Compound	Space group	Case	Functional	Result	experiment
Ti4AlBi2	I4/mcm	-	r2SCAN+DMFT at 600 K with a fixed double counting, paramagnetic	band gap of the paramagnetic state from DMFT 0.0 eV; DMFT mass enhancement 1.46; DMFT Sommerfeld coefficient per mole of formula units 36.1 mJ/(mol K²); largest instantaneous local magnetic moment along one axis from DMFT 1.68 μB; largest PM-state long-lived site magnetic moment along one axis calculated with DMFT 0.41 μB	-
Na2PtSe2	Cmc21	-	HSE06, with r2SCAN's spin-orbit correction	computed energy gap of the cell's light-absorbing material 1.82 eV	-
Mo2Te3Se	P3m1	-	r2SCAN+rVV10	net magnetic moment μ 0.0 μ_B/atom	-
MgZn3O4	Pm-3m	-	AFQMC on the volume (with the RPA's size correction)	AFQMC atomic volume 9.69 A^3/atom; relative AFQMC correction to the equilibrium volume 0.7 %; B0 (AFQMC) 141 GPa	-
Y2GaAs	Cmcm	-	DFT-PBEsol	net magnetic moment μ 0.0 μ_B/atom	-
MgNi2O3	Immm	-	DFT (r2SCAN)	net magnetic moment μ 0.0 μ_B/atom	-
cubic perovskite BaSnO3	-	-	DFT (r2SCAN)	r2SCAN electronic dielectric constant 4.35	electronic permittivity 3.3 (single crystal, 298 K, flux-grown)
Sr3AlO4F	I4/mcm	-	diffusion Monte Carlo on cohesion (with LDA's fixed nodes)	E_coh (DMC) 5.67 eV/atom	-
KInSe2	I-42d	-	r2SCAN+rVV10	volume 32 A^3/atom	KInSe2 (C2/c): volume 31.17 Å³/atom (diffraction)
α-SrSiO3	C2/c	-	diffusion Monte Carlo on cohesion (with LDA's fixed nodes, against r2SCAN)	diffusion Monte Carlo correction to the cohesive energy 0.01 eV/atom	-
Ba2HBr2F	P4/nmm	-	AFQMC on cohesion (with the RPA's size correction)	E_coh (AFQMC) 4.182 eV/atom; proportion of the cohesion energy arising from correlation effects 24 %	-
AcFeO3	Pm-3m	-	r2SCAN+U	volume 13 A^3/atom	-
alpha-NaAlO2	-	-	hybrid DFT (HSE06)	computed bandgap energy 6.9 eV	-
TbAgGa2	Cmcm	-	DFT (r2SCAN)	crystallographic density Dx 8.72 g/cc; E_compound − E_competing phases 58 meV per atom; electronic DOS g(EF) 0.36 per eV per atom	-
Ca2SBr2	P-3m1	-	AFQMC on cohesion (with the RPA's size correction)	E_coh (AFQMC) 4.281 eV/atom; proportion of the cohesion energy arising from correlation effects 25 %	-
LiSnSe2	Cm	-	hybrid DFT (HSE06)	computed direct gap Eg^dir 2.19 eV	-
FeBe3(221) surface	Pm-3m	-	DFT (r2SCAN)	E_surf 2.9 J m-2	-
GaTiTaO6	P4_2nm	-	hybrid DFT (HSE06)	computed direct gap Eg^dir 3.51 eV	-
Ag2CdBr4	Cmmm	-	hybrid DFT (HSE06)	computed bandgap energy 2.3 eV	-
MnSbO3	Pnma	-	r2SCAN+U	formation energy -1.6 eV/atom	-
Cs2Mg2Te3	C2/m	-	r2SCAN+rVV10	crystallographic density Dx 4.14 g/cc; E_compound − E_competing phases 37 meV per atom; E_coh per atom 3.03 eV/atom	-
PbS3	Aea2	-	AFQMC on cohesion (against r2SCAN+rVV10)	auxiliary-field quantum Monte Carlo correction to the cohesive energy -0.01 eV/atom	-
Ca3Pd4P4	Immm	double counting: fixed, bands: pbesol, kelvin: 600	PBEsol+DMFT at 600 K with a fixed double counting, paramagnetic	band gap of the paramagnetic state from DMFT 0.0 eV; DMFT mass enhancement 1.03; DMFT Sommerfeld coefficient per mole of formula units 11.8 mJ/(mol K²); long-time local moment from DMFT 0.03 μB; instantaneous on-site magnetic moment m_inst (DMFT) 0.711 μB	-
Zr8FeRh3	C222	-	DFT (r2SCAN)	shear modulus 13 GPa; modulus of elasticity 37 GPa	-